[r2SCAN] strontium copper tellurate (Sr₂CuTeO₆) (I4/m): highest spin magnetic moment among all atomic sites = 0.681 μB [observed: ordered moment 0.69 μB (tetragonal double perovskite, powder, for Cu, 1.5 K, neutron diffraction)]
[LDA] hafnium(IV) telluride (HfTe₂) (P3̄m1), same cell size and shape as PdTe₂: density of electronic states g(E) within roughly 0.2 eV on either side of the Fermi level = 0.431 states/eV per atom, avg. Fermi velocity vF = 5.164 10⁵ m/s
[HSE06@PBE] MoSeTe (P6̄m2): calculated bandgap energy = 1.08 eV
[LDA] CsMgF3 (Pm-3m), on the lattice of RbMgF3: calculated bandgap energy = 6.99 eV
[PBEsol] ordered Cd₀.₂₅Zn₀.₇₅O, 2D form (remark: doubtful): conduction band minimum below the vacuum level = 4.35 eV
[PBEsol] NaCaP (P6̄2m): formation energy per atom = -0.80 eV per atom
[PBEsol] monoclinic tungstia (P2₁/c), (001)-plane biaxial strain: -1% (remark: doubtful): average electron effective mass = 0.43 mₑ [observed: unstrained WO3 (P21/c): electron mass 0.9 m_e (298 K, approximate value)]
[r2SCAN] trisodium antimonide (Na₃Sb) (Pmm2) (remark: doubtful): density of electronic states g(E) within roughly 0.2 eV on either side of the Fermi level = 0.217 states/eV per atom, avg. Fermi velocity vF = 7.014 10⁵ m/s
[PBEsol] Hf₂VN₃ (P2/m), (001)-plane biaxial strain: +2.4%: magnetic moment per atom = 0.25 μB/atom
[PBE] aluminum orthoarsenate (AlAsO₄) (I4̄): cell volume per atom = 16.6 Å³ per atom [observed: AlAsO4 (P3121): volume 13.63 Å³/atom (293 K, diffraction)]
[PBE+D3(BJ)] Ga2SeS (R3m): crystal density = 4.488 g/cm³, average nearest-neighbour interatomic distance = 2.419 Å, cell length a = 3.696 Å, average Ga-site bond length (4 nearest neighbors) = 2.429 Å
[r2SCAN] ordered Mg₀.₈₇₅Zn₀.₁₂₅Se (Cmmm): average electron effective mass = 0.28 mₑ
[PBE] wurtzite gallium(III) antimonide (P6₃mc), pressurized to 0.5 GPa (remark: doubtful): stiffness matrix element C44 = 22.64 GPa, polycrystalline Poisson's ratio ν (Hill average) = 0.269, polycrystalline P-wave velocity = 3.913 km/s, polycrystalline transverse sound velocity = 2.201 km/s, elastic-constant Debye temperature TD = 235.5 K [observed: GaSb (F-43m) at ambient pressure: Poisson's ratio 0.248 (isotropic average of measured elastic constants), longitudinal speed of sound 4.26 km/s (298 K), transverse speed of sound 2.52 km/s, Debye temperature 265 K (bulk value)]
[SCAN] carbon (C), 2D form, +3.2% in-plane biaxial strain: strain energy = 65.75 meV per atom, mean normal membrane stress (tension positive) = 11.91 N/m
[PBE+D3(BJ)] VSnSe₄ (P3̄m1), -0.75% uniaxial deformation along [112̄0]: density of electronic states g(E) within roughly 0.2 eV on either side of the Fermi level = 0.422 states/eV per atom, electron spin polarization in an energy window around EF = 68.71 %, highest spin magnetic moment among all atomic sites = 1.238 μB, strain energy = 0.266 meV per atom, uniaxial normal stress (compression negative) = -0.610 GPa
[PBEsol] LiMgH₂ (P4/mmm), pressurized to 10 GPa: elastic-constant Debye temperature TD = 627.4 K
[PET-OMAD-S (machine-learned potential)] Cd₂ZnN₂ (I4/mmm), +0.75% uniaxial deformation along [110]: strain energy = 0.218 meV per atom, uniaxial normal stress (compression negative) = 0.628 GPa
[LDA] ordered InAs₀.₅P₀.₅ (P4̄m2): cell volume per atom = 20.5 Å³ per atom
[r2SCAN] W₂NiPt (Pmm2): density of electronic states g(E) within roughly 0.2 eV on either side of the Fermi level = 0.655 states/eV per atom, avg. Fermi velocity vF = 3.948 10⁵ m/s
[PBE] LaAlTa2O8 (C2), +2% biaxial strain in the (100) plane: cell length a = 6.641 Å, cell length b = 12.05 Å, c = 5.077 Å, crystal density = 6.513 g/cm³, average nearest-neighbour interatomic distance = 1.942 Å, minimum distance from Ta to its nearest neighbors = 1.927 Å
[PBEsol] wurtzite boron monoarsenide (P6₃mc): cell volume per atom = 13.6 Å³ per atom [observed: BAs (F-43m): volume 13.63 Å³/atom (diffraction)]
[rev-vdW-DF2] SnGeSSe (Pm): minimum distance from Se to its nearest neighbors = 2.581 Å, maximum first-shell Se–neighbour separation r_max = 2.817 Å
[PBEsol] ordered SnS₀.₅Se₀.₂₅Te₀.₂₅ (Pmmm): formation energy per atom = -0.36 eV per atom
[PET-OMat-S (machine-learned potential)] rock-salt cadmium monoxide, +0.8% uniaxial deformation along [110]: strain energy = 0.303 meV per atom, uniaxial normal stress (compression negative) = 0.901 GPa
[vdW-DF] ordered Mg₀.₅Cd₀.₅GeP₂ (I4̄), (001)-plane biaxial strain: -2.4%: mh* (harmonic average over directions) = 0.281 mₑ
[HSE06@PBE] orthorhombic potassium metaniobate, +2% axial strain along [100] at fixed cross-section: calculated bandgap energy = 3.96 eV
[PBEsol] trigonal dilithium hexafluorozirconate, under biaxial strain of +1% in the (0001) plane, other dimensions fixed: calculated bandgap energy = 6.83 eV
[PBE+U] K2La2V3O10 (I4/mmm): highest spin magnetic moment among all atomic sites = 1.010 μB
[PBEsol] FeSbO4 (Cmmm), +2.4% uniaxial strain along [010]: maximum zone-centre phonon frequency ω_max of the modelled cell = 684.1 1/cm, highest spin magnetic moment among all atomic sites = 3.699 μB, strain energy = 4.080 meV per atom, uniaxial normal stress (compression negative) = 4.700 GPa
[PET-OMAD-S+D3(BJ) (machine-learned potential)] ordered Sn₀.₁₂₅Si₀.₈₇₅C (R3m): VRH shear modulus G = 151.8 GPa, E_VRH = 365.4 GPa, stiffness matrix element C11 = 438.5 GPa, stiffness matrix element C12 = 105.1 GPa, stiffness matrix element C13 = 65.00 GPa, stiffness matrix element C33 = 502.0 GPa
[PBE] TiMo₂NbO₈ (Pmmm): crystal density = 5.641 g/cm³, average nearest-neighbour interatomic distance = 1.990 Å, cell length a = 2.869 Å, cell length b = 6.823 Å, c = 6.928 Å, average Mo-site bond length (6 nearest neighbors) = 2.020 Å
[r2SCAN+D3(BJ)] stishovite (SiO2) (P42/mnm): formation energy per atom = -2.94 eV per atom [observed: formation enthalpy -874.4 kJ/mol (stishovite, 298 K)]